Calculated properties

trigonal In3Pt2 [P-3m1], arsenic atom occupying a platinum lattice site, 1 in every 12 substituted
functional: SevenNet-l3i5 (machine-learned potential)
substitutional energy: 1.62 eV

orthorhombic Zn3Hg2S2Te3 [Imm2]
functional: HSE
calculated band-gap energy: 0.70 eV

orthorhombic AlIn4Sb5 [F222]
functional: GGA-PBEsol
calculated E_gap (HOMO-LUMO): 0.000 eV

TlCaTeI, bromine atom occupying an iodine lattice site in a sheet, 1 in every 9 substituted
functional: r2SCAN+D3(BJ)
substitutional energy: -0.56 eV

monoclinic Ag2SrTe2 [C2/c]
functional: optPBE-vdW
calculated band-gap energy: 1.08 eV

cubic GaFe3 [Pm-3n], manganese atom occupying an iron lattice site, 1 in every 24 substituted
functional: r²SCAN
substitutional energy: 0.19 eV

MgHg2S3 [Imm2], In substituting for Hg, 1 in 10
functional: r²SCAN
substitutional energy: -0.55 eV

In3Al2P5 [Cm], neutral In vacancy (site 2 of 3), 30-atom cell
functional: HISS
calculated maximum gap around the Fermi energy: 1.151 eV
calculated E_gap (HOMO-LUMO): 0.742 eV
total spin moment ms of the cell: 3 μ_B
highest spin magnetic moment among all atomic sites: 0.481 μ_B
measured: In3Al2P5 (alloy, P63mc): band gap 2.23 eV (nanostructure, 300 K, photoluminescence)

tetragonal Ni5FeP [P4/mmm], neutral antisite phosphorus on the nickel sublattice (11-fold site), pure-element reservoirs, 28-atom supercell
functional: MACE-MPA-0 (machine-learned potential)
E_form: 0.39 eV

monoclinic Al4In4As5Sb3 [Cm], silicon atom occupying an aluminum lattice site (site 1 of 4), 25% Si doping
functional: HSE
calculated E_gap (HOMO-LUMO): 0.000 eV

tetragonal NiScMg [P4/mmm], neutral scandium-site vacancy, cell size N_atoms = 24
functional: HSE
density of states within about 0.4 eV of the Fermi energy: 0.449 states/eV per atom

hexagonal AuSrP [P-6m2]
functional: r²SCAN
volume: 23.2 Å^3/atom

PdAuAg6 [P-6m2], Cu substituting for Au, 1 in 6
functional: GGA-PBEsol
substitutional energy: 0.49 eV

cubic zirconium(IV) carbide
functional: GGA-PBEsol
density of states within about 0.4 eV of the Fermi energy: 0.158 states/eV per atom

monoclinic Al4Se5S [Cm]
functional: HSE06+D3(BJ)
reciprocal of the direction-averaged inverse hole effective mass: 0.597 m0
G_VRH: 25.77 GPa
E_Hill: 65.27 GPa
highest zone-center phonon frequency of the computed cell: 469.0 cm-1
Al2S3–Al2Se3 mixing energy (Cmc21 endmembers as reference): 9.308 meV per atom
Poisson's ratio (Voigt–Reuss–Hill average): 0.267

ScIrAl2, (001) film, about 14 Å thick (on the ordered crystal's own axes), with Tl for the outermost Al
functional: GGA-PBEsol
vacuum work function: 4.00 eV

monoclinic Zn2Cs2STe2 [C2/m]
functional: HSEsol
calculated band-gap energy: 2.27 eV

tetragonal SnIn2Ag2 [P4/mbm]
functional: optB86b-vdW
remark: doubtful: it includes the strain energy of another functional's geometry
E_f: 0.04 eV per atom

Pb3S2Se [C2/c], Sb substituting for Se, 1 in 6
functional: r²SCAN
lattice parameter along the a axis: 7.397 Å
unit-cell parameter b: 12.86 Å
length of lattice vector c: 7.427 Å
average of the 6 shortest interatomic distances from the doping site: 3.091 Å
volume change per atom: 0.178 %

triclinic Mo3TiSe7Te [P1], neutral antisite molybdenum on the selenium sublattice (site 2 of 7), pure-element reservoirs, 24-atom supercell
functional: SOGGA11
remark: doubtful: it includes the strain energy of another functional's geometry
E_form: 2.74 eV

monoclinic Cd8Se3Te5 [Cm], zinc atom occupying a cadmium lattice site (site 5 of 5), 1 in every 16 substituted
functional: PET-OMat-S (machine-learned potential)
substitutional energy: -0.03 eV

CoBa2N2, film, in (001) orientation,, approximately 13 Å thick, indexed in the ordered unit cell, with C on the outermost N sites
functional: GGA-PBEsol
EA: 2.17 eV

cubic Co4HfY [F-43m]
functional: MS-PBEl
density of states within about 0.4 eV of the Fermi energy: 0.640 states/eV per atom
spin polarization near EF: -6.20 %
highest spin magnetic moment among all atomic sites: 1.105 μ_B

orthorhombic Fe2RbTe3 [Cmcm], neutral iron-site vacancy, cell size N_atoms = 24
functional: r²SCAN
density of states within about 0.4 eV of the Fermi energy: 0.318 states/eV per atom
spin polarization near EF: 13.00 %
total spin moment ms of the cell: 4.007 μ_B
highest spin magnetic moment among all atomic sites: 3.067 μ_B